First-principles data

Within SevenNet-0 (machine-learned potential), Co<sub>2</sub>PtSi<sub>6</sub> (P-3m1, no. 164) is found to have a bulk modulus K of 163 GPa.
Within rev-vdW-DF2, Ge3C2 (Imm2) is found to have a near-Fermi-level density of states (DOS, window half-width ≈ 0.2 eV) of 0.157 states/eV per atom.
When As (grey, rhombohedral, R-3m) is measured, the density is 5700 kg/m³. simple cubic arsenic was studied in GGA-PBEsol, where its density ρ equals 6.368 g/cm^3, its nearest-neighbor distance averaged over all atoms equals 2.693 Å, its lattice parameter a equals 2.693 Å and its mean As-site bond distance (CN = 6) equals 2.693 Å.
TiNi<sub>2</sub>Sb (P6<sub>3</sub>/mmc, no. 194) was studied in SevenNet-0 (machine-learned potential), where its V/N equals 15 A^3/atom.
An ultrathin sheet of VSSe was studied in LDA (remark: doubtful), where its ΔE<sub>f</sub> equals -0.8 eV per atom.
Within PBE+D3(BJ), MoReS<sub>3</sub>Te (P3m1, no. 156) is found to have a V/N of 18 A^3/atom.
CdHgS<sub>2</sub> (P3m1, no. 156) (under biaxial strain of +1.6% in the (10-10) plane) was studied in GGA-PBEsol, where its V/N equals 26 A^3/atom.
FeCo2Ni3 (C2/m) was studied in GGA-PBEsol, where its smallest first-neighbour distance of nickel equals 2.433 Å and its longest Ni–neighbour distance in the first coordination sphere equals 2.492 Å.
MgCd<sub>7</sub>Se<sub>3</sub>Te<sub>5</sub> (Cm, no. 8) (-0.5% uniaxial strain parallel to [010]) was studied in GGA-PBE, where its longest Mg–neighbour distance in the first coordination sphere equals 2.857 Å and its strain averaged over the two transverse directions equals 0.166 %.
W<sub>2</sub>Mo<sub>2</sub>Te<sub>5</sub>SSe<sub>2</sub> (Cm, no. 8) was studied in optB88-vdW (remark: doubtful: it includes the strain energy of another functional's geometry), where its ΔE<sub>f</sub> equals -0.3 eV per atom.
In experiments on unstrained SnSe2 (P-3m1), the volume is 25.64 Å³/atom (diffraction). Within r²SCAN+rVV10, 1T-SnSe2 (P-3m1) (+1% biaxial strain in the (0001) plane) is found to have a V/N of 27 A^3/atom.
Experiment gives unstrained Lu2CdSe4 (spinel, Fd-3m) a density of 6.76 g/cm³ (X-ray density). Within GGA-PBEsol, spinel Lu<sub>2</sub>CdSe<sub>4</sub> (under biaxial strain of +1.5% in the (110) plane) is found to have a density ρ of 6.785 g/cm^3, a nearest-neighbor distance averaged over all atoms of 2.689 Å, a smallest first-neighbour distance of lutetium of 2.783 Å, a longest Lu–neighbour distance in the first coordination sphere of 2.794 Å and a strain perpendicular to the (110) plane of -1.445 %.
In experiments on unstrained ZnS (phase not stated), the hole mass is 0.59 m_e. Within r²SCAN, 10H-zinc monosulfide (under biaxial strain of +1.6% in the (0001) plane) is found to have a hole effective mass (harmonic mean over directions) of 0.412 mₑ, an energy relative to the unstrained structure of 4.815 meV atom⁻¹ and a mean biaxial stress (tension positive) of 2.560 GPa.
Experiment gives unstrained CdTe (F-43m) a volume of 34.01 Å³/atom (diffraction). zinc blende cadmium(II) telluride (under biaxial strain of -3% in the (001) plane) was studied in r²SCAN, where its V/N equals 34 A^3/atom.
An ultrathin sheet of HfTiS<sub>6</sub> (ε<sub>biax</sub> = +2% in plane) was studied in HSE, where its theoretical minimum direct energy gap equals 1.577 eV.
TaTiC<sub>2</sub> (P4/mmm, no. 123) (at 15 gigapascals) was studied in r²SCAN, where its near-Fermi-level density of states (DOS, window half-width ≈ 0.2 eV) equals 0.263 states/eV per atom and its ⟨v<sub>F</sub>⟩ equals 7.723 10⁵ m/s.
Within GGA-PBEsol, SrPbZr<sub>2</sub>O<sub>6</sub> (Pmm2, no. 25) (+1.6% equibiaxial strain in (010), other strain components zero) (remark: doubtful) is found to have a hole effective mass (harmonic mean over directions) of 1.906 mₑ.
ZrTiMo<sub>2</sub>Si<sub>8</sub> (Pm, no. 6) was studied in PET-OMAD-S (machine-learned potential), where its V/N equals 14 A^3/atom.
PdCuCoSn (F-43m) (at 5 GPa) was studied in GGA-PBE, where its near-Fermi-level density of states (DOS, window half-width ≈ 0.2 eV) equals 1.303 states/eV per atom, its ⟨v<sub>F</sub>⟩ equals 2.425 10⁵ m/s, its spin polarization near the Fermi level equals -69.79 % and its largest single-site spin moment (m<sub>max</sub>) equals 1.361 μ_B.
SrCaTiMnO<sub>6</sub> (Pmmm, no. 47) was studied in GGA-PBEsol, where its ΔE<sub>f</sub> equals -2.8 eV per atom.
Within MACE-MPA-0 (machine-learned potential), CuNb2MoCo8 (P-4m2) is found to have a lowest ω<sub>opt</sub>(Γ) (< 0 if imaginary) of 65.03 cm⁻¹.
In<sub>4</sub>P<sub>2</sub>AsSb (P-4m2, no. 115) was studied in GFN1-xTB (tight binding) (remark: without LO-TO splitting), where its ω<sub>max</sub>(Γ) equals 333 cm⁻¹.
Pb<sub>3</sub>ZrTi<sub>2</sub>O<sub>9</sub> (Cmm2, no. 35) was studied in r²SCAN+rVV10, where its hole effective mass (harmonic mean over directions) equals 0.593 mₑ.
ZrNb5N6 (R32) (+3% biaxial strain in the (10-10) plane) was studied in optB88-vdW (remark: doubtful: the average over energy may be far from the value at the Fermi level itself, and can even change the other way), where its near-Fermi-level density of states (DOS, window half-width ≈ 0.4 eV) equals 0.294 states/eV per atom.